| crystal | symmetry | system | experiment | method | remark | result |
|---|---|---|---|---|---|---|
| Mo4S6SeTe | Pm | +2.25% shear strain between [010] and [001] | - | PET-MAD-S 1.6+D3(BJ) (machine-learned potential) | - | strain energy Es 0.495 meV atom⁻¹; shear component of the stress tensor 0.321 GPa |
| VMnAl2B2 | Amm2 | +2% biaxial strain in the (001) plane | - | PET-OMat-S (machine-learned potential) | - | strain energy Es 8.212 meV atom⁻¹; ⟨σ∥⟩ (tension positive) 6.165 GPa |
| Ag3Cu2NiSn2 | Pmm2 | -1.5% biaxial strain in the (001) plane | - | r2SCAN | - | volume per atom 16.1 Å^3/atom |
| CdSnSb2 | I-42d | - | - | PBEsol | - | mass per unit volume 5.748 g/cm³; average nearest-neighbor distance ⟨dNN⟩ 2.806 angstrom; cell parameter a 6.519 angstrom; unit cell dimension c 12.90 angstrom; average distance from the Sb site to its 4 nearest neighbors 2.813 angstrom |
| ordered Ge₀.₂₅Si₀.₇₅O₂ | C2, #5 | - | - | PBEsol | - | electron effective mass 0.60 m_0 |
| B3 CTi | - | - | - | WC | - | hole effective mass mh* harmonically averaged over directions 0.823 m_0 |
| Co₁₁Rh | Pmm2, #25 | at a pressure of 5 GPa | - | LDA | - | density of states within about 0.4 eV of the Fermi energy 1.285 states/eV per atom; spin polarization near EF -7.57 %; maximum site-projected spin moment 1.594 μ_B |
| ScTe | P63/mmc | +2% uniaxial strain along [0001] | unstrained ScTe (P63/mmc): volume 24.71 Å³/atom (293 K, diffraction) | r2SCAN | - | volume per atom 25.6 Å^3/atom |
| paraelectric CsH₂O₄P | - | - | - | HSE06 | - | calculated direct gap Eg,dir 7.190 eV |
| Na₂NbO₆Ta | Fm-3m, #225 | - | - | PBE | doubtful | hole effective mass mh* harmonically averaged over directions 1.641 m_0 |
| LiNbO3-type NiO₃Ti | - | - | NiO3Ti (R-3): volume 10.08 Å³/atom (diffraction) | rigid-ion Morse (force field) | - | volume per atom 10.2 Å^3/atom |
| LuO₄Ta | P-4m2, #115 | - | LuO4Ta (phase not stated): density 9.75 g/cm³ | PBE | - | cell parameter a 3.564 angstrom; unit cell dimension c 5.327 angstrom; mass per unit volume 10.30 g/cm³; average nearest-neighbor distance ⟨dNN⟩ 2.077 angstrom |
| AlCo₂Fe | Cmmm, #65 | - | AlCo2Fe (L2_1 Heusler, partly disordered, Fm-3m): saturation moment per atom 1.323 μB (SQUID magnetometry) | SCAN | - | total magnetic moment per atom 1.27 μB per atom |
| β-Si3N4 | P63/m | at 5 GPa | Si3N4 (P63/m) at ambient pressure: volume 10.39 Å³/atom (200 K, diffraction) | MACE-MPA-0 (machine-learned potential) | - | volume per atom 10.4 Å^3/atom |
| C₅GeSi₅Sn | R3, #146 | ε_biax = -1% in the (0001) plane | - | MS2 | - | hole effective mass mh* harmonically averaged over directions 0.608 m_0; strain energy Es 4.083 meV atom⁻¹; ⟨σ∥⟩ (tension positive) -5.004 GPa |
| perovskite CaMnO₃ | Pnma, #62 | - | - | PW91 | not the ground state | total magnetic moment per atom 0.60 μB per atom |